Simulation summary

Compound & Space group & Case & experiment & Method & Calculated E$_g$ [eV] \\
\hline
HfZrO4 & I41/a & - & - & WC & 4.18 \\
AlN & No. 216 & under biaxial strain of -1.6% in the (001) plane & unstrained AlN (zinc blende, F-43m): band gap 5.34 eV (indirect) & DFT-HSE06 & 4.46 \\
GaNaO$_2$ & No. 156 & fixed CuGaO$_2$ cell & - & r²SCAN+D4 & 0.72 \\
Na$_2$O & No. 225 & uniaxial strain ∥ [111]: +2.4%, transverse dimensions constant & - & GW (G0W0 from PBE) & 3.32 \\
zinc-blende SnSi & - & under biaxial strain of -4.5% in the (111) plane & - & DFT-PBEsol & 0.00 \\
half-Heusler SnCoNb & - & under biaxial strain of -0.75% in the (001) plane & - & GW (G0W0 from PBE) & 0.92 \\
ReHf$_2$WS$_5$Se$_3$ & No. 6 & - & - & r²SCAN+D3(BJ) & 0.00 \\
GaPO$_4$ & No. 82 & fixed AlPO$_4$ cell & unstrained GaPO4 (P3121): band gap 7.1 eV & DFT-PBE & 4.61 \\